Simulation summary

Crystal	Symmetry	System	Theory	Remark	Cell volume per atom [Å^3/atom]	measured
Ga₃Al₂As₅	I4̄m2	under biaxial strain of +1% in the (001) plane	PET-MAD-S 1.6 (machine-learned potential)	-	23.1	-
wurtzite AlP	P63mc	-2.25% biaxial strain in the (0001) plane	CHGNet 0.3.0 (machine-learned potential)	-	20.6	-
Cd₅Cu	Cmmm	-	r2SCAN	-	19.6	-
Ni₂GeSi	P4/nmm	under biaxial strain of -3% in the (001) plane	r2SCAN	-	11.7	-
Au2Bi3	P63/mmc	-	r2SCAN	-	27.5	-
HfTiPd₆	P4/mmm	-	PBEsol	-	15.0	-
C₂Br₆Se	P2₁/m	at p = 3 GPa	r²SCAN+D3(BJ)	-	25.0	-
C₃I₃N₃	R3̄c	-	PET-OMat-S+D3(BJ) (machine-learned potential)	-	20.8	-
Zr3Pd4In2	P-3m1	at 6 GPa	MACE-MPA-0 (machine-learned potential)	-	17.9	-
Hg2Cd3S4Te	R3m	+1.5% biaxial strain in the (10-10) plane	PBEsol	-	27.1	-
RuCo₆Ag₃	P3m1	uniaxially strained by +1.2% along [11̄00]	HSE06	doubtful	14.4	-
In₆GaAs₂Sb₅	R3m	-	r2SCAN	-	32.5	-
Zr2Mo3Ni	R-3m	-	SevenNet-l3i5 (machine-learned potential)	-	17.5	-
YSc₂P₃	I4/mmm	-	PET-OMAD-S (machine-learned potential)	-	19.5	-
AgBi₂	P3̄m1	-	HSE06	-	28.5	-
Cd3Zn2Se3Te2	Cm	-1.5% uniaxial strain along [100]	PBEsol	-	27.6	-
HgGeSe	Pmn2₁	-	LDA	-	23.7	-
NpN₂	Fm3̄m	-	rMS-RPBEl	-	11.7	volume = 12.57 Å³/atom (298 K, diffraction)
ZrAuAl	Imma	-	AM05	-	17.7	-
MgHf₃N₄	I4/mmm	uniaxially strained by +0.75% along [001]	PET-MAD-S 1.6 (machine-learned potential)	-	11.3	-
Ti₂Sn₂S₅Se₃	P3m1	at p = 2 GPa	rev-vdW-DF2	-	21.1	-
TaCo₃Si₅	Imm2	-	r2SCAN	-	13.4	-
KAuSe₂	P4/mbm	-	r2SCAN	-	27.9	volume = 27.16 Å³/atom (diffraction)
LiSr₄TaNb₂O₁₂	I4/mmm	-	MACE-MPA-0 (machine-learned potential)	-	13.5	-
FeCo3Pd	Imm2	-	PBEsol	-	11.5	-
MgMnSn	P4/nmm	no spin	PBEsol	-	18.1	-
AgTlGeF₆	F4̄3m	-	LDA	-	15.8	-
LaLi₃Al₂	P6/mmm	uniaxially strained by -0.5% along [112̄0]	HSE06	-	21.5	-
MnAl	P4/mmm	-	MACE-MPA-0 (machine-learned potential)	-	13.3	-
A15 Cr₃Pt	-	at p = 10 GPa	MACE-MPA-0 (machine-learned potential)	-	12.4	Cr3Pt (Pm-3n) at ambient pressure: volume = 13.03 Å³/atom (diffraction)
Zr4GaSi	I422	at 6 GPa	optPBE-vdW	-	19.1	-
Ba₂AgIn₄Al₃	P4̄m2	-	r²SCAN+rVV10	-	26.3	-